Calculated properties

[HSEsol] Zr₃Si₃N₈ [P-6]: calculated direct band gap = 3.178 eV
[AM05] cubic CsLiMoO₄: VRH shear modulus G = 8.81 GPa, Hill Young's modulus EH = 24.45 GPa, elastic stiffness c11 = 40.22 GPa, elastic stiffness c12 = 33.99 GPa, elastic stiffness c44 = 17.11 GPa
[PBE] cubic BaTiO₃, biaxial ε∥ = +2.4%, (110) plane: volume per atom = 13.4 Å^3/atom; vs expt.: unstrained BaTiO3 (Pm-3m): volume 12.86 Å³/atom (diffraction)
[r²SCAN] orthorhombic-II ZrO₂ (remark: without LO-TO splitting): highest optical phonon frequency at Γ = 691 cm⁻¹; vs expt.: ZrO2 (monoclinic, P21/c): highest zone-centre phonon 753 cm⁻¹ (powder, Raman spectroscopy)
[revPBE+D3(BJ)] 3C-GeC: volume per atom = 11.8 Å^3/atom
[SCAN] Ga₃AlPAs₃ [Pm]: calculated bandgap = 1.36 eV
[GFN1-xTB (tight binding)] Ge [Ia-3], biaxial ε∥ = +3%, (110) plane: electronic DOS in a window of about ±0.2 eV centered on the Fermi energy = 0.196 states/eV per atom, E_strain = 13.84 meV per atom, mean biaxial stress (tension positive) = 3.013 GPa
[PET-OMat-S (machine-learned potential)] ZrTa4C5 [C2/m]: volume per atom = 11.5 Å^3/atom
[SevenNet-l3i5 (machine-learned potential)] TiInO₃ [R3c]: volume per atom = 12.1 Å^3/atom
[PBE] FePtNi2 [P-6m2], -2.4% uniaxial strain along [1-100]: magnetic moment per atom = 1.07 μ_B/atom
[WC] LaTe [Fm-3m], on the lattice of LaSe: electronic DOS in a window of about ±0.2 eV centered on the Fermi energy = 0.523 states/eV per atom, avg. Fermi velocity vF = 8.367 10⁵ m/s
[PBEsol] stannite-type Cu₂ZnSnSe₄, at 2 gigapascals: volume per atom = 22.1 Å^3/atom; vs expt.: Cu2ZnSnSe4 (I-42m) at ambient pressure: volume 22.93 Å³/atom (diffraction)